DFT results

Crystal  Space group  System  Functional  Remark  Result  experiment
Cs4MnGe2O7  P-1  -  r²SCAN  -  largest spin moment on one atom 4.460 μB  -
Mn3PdSb12  P-1  -  PBE  -  largest spin moment on one atom 2.440 μB  -
Y3Cr7B2  P63/mmc  -  PBE  -  largest spin moment on one atom 0.710 μB  -
Na2NiCl4  I41/amd  +4.5% biaxial strain in the (001) plane  PBEsol  -  largest spin moment on one atom 1.438 μB; energy relative to the unstrained cell 11.22 meV/atom; mean in-plane stress, positive in tension 1.679 GPa  -
Ba4FeNiO8  Pc  +2.25% biaxial strain in the (001) plane  PBE  -  largest spin moment on one atom 2.587 μB; energy relative to the unstrained cell 3.077 meV/atom; mean in-plane stress, positive in tension 1.657 GPa  -
EuPdSb  Pnma  -  PBE+U  -  largest spin moment on one atom 6.720 μB  -
LiZnNiF6  P-31c  -  PBE+U  -  largest spin moment on one atom 2.320 μB  -
NiMn  P4/mmm  +1.5% uniaxial strain along [001], other dimensions held  r²SCAN  -  largest spin moment on one atom 3.342 μB  -
VSSe  -  sheet, -1% biaxial strain in its plane  PW91  -  largest spin moment on one atom 0.880 μB  -
Cu2V3TaO8  R-3m  -  PBE+U  -  largest spin moment on one atom 1.900 μB  -
Li5Mn7O12  C2  -  r²SCAN  -  largest spin moment on one atom 4.440 μB  -
ilmenite-type MnSnO3  R-3  -  LDA  -  largest spin moment on one atom 4.722 μB  -
CaCoSiO4  Pnma  -  PBE+U  -  largest spin moment on one atom 2.730 μB  -
Hf2NbVO8  Cmm2  -3% uniaxial strain along [100]  PBEsol  -  largest spin moment on one atom 1.673 μB; uniaxial stress, positive in tension -13.37 GPa  -
Sr4Y2Fe2O9  Fmmm  -  PBE+U  -  largest spin moment on one atom 3.680 μB  -
Sr4Mn2O7  Cmce  -  r²SCAN  -  largest spin moment on one atom 3.600 μB  -
CdSn3Cu2O6  P4mm  -  LDA  doubtful  largest spin moment on one atom 0.000 μB  -
GdTaP2Cl2  R-3m  -  HSEsol  -  largest spin moment on one atom 7.017 μB  -
FeAlO3  R32  at 2 GPa  LDA  -  largest spin moment on one atom 3.821 μB  -
Rb3CoNi2F9  P63/mmc  -  PBE+U  -  largest spin moment on one atom 2.770 μB  -
La3GdO6  P3m1  -  SCAN  -  largest spin moment on one atom 6.836 μB  -
Sr2MnReO6  Fm-3m  -  PBE+U  -  largest spin moment on one atom 4.530 μB  -
CdMnS2  Cm  -  r2SCAN0  -  largest spin moment on one atom 4.466 μB  -
K6MnO4  P63mc  spins alternating (0001) planes  vdW-DF-C09  -  largest spin moment on one atom 4.052 μB  -
cubic perovskite BaFeO3  -  -  HSE06  -  largest spin moment on one atom 3.717 μB  -
MnSbO3  R3m  -2% biaxial strain in the (0001) plane  PBEsol  -  largest spin moment on one atom 3.631 μB; energy relative to the unstrained cell 8.499 meV/atom; mean in-plane stress, positive in tension -5.312 GPa  -
cubic perovskite KMnF3  Pm-3m  -  PBE  not the ground state  largest spin moment on one atom 4.323 μB  ordered moment = 5.1 μB (perovskite, for Mn, neutron diffraction)
CuAlCr4S8  F-43m  -  r²SCAN  -  largest spin moment on one atom 2.760 μB  ordered moment = 2.2 μB (for Cr, 2 K, powder neutron diffraction)
LaPrCl6  P-6  +1.6% biaxial strain in the (0001) plane  r²SCAN  -  largest spin moment on one atom 1.855 μB  -
KNiF3  I4/mcm  -  vdW-DF-C09  not the ground state  largest spin moment on one atom 1.720 μB  KNiF3 (perovskite, Pm-3m): ordered moment = 1.9 μB (for Ni, neutron diffraction)
LuCrO3  Pnma  at 6 GPa  r²SCAN  not the ground state  largest spin moment on one atom 2.353 μB  LuCrO3 (Pnma) at ambient pressure: ordered moment = 2.51 μB (for Cr, 4.2 K)
KTlCoO2  C2/c  -  PBE+U  -  largest spin moment on one atom 2.610 μB  -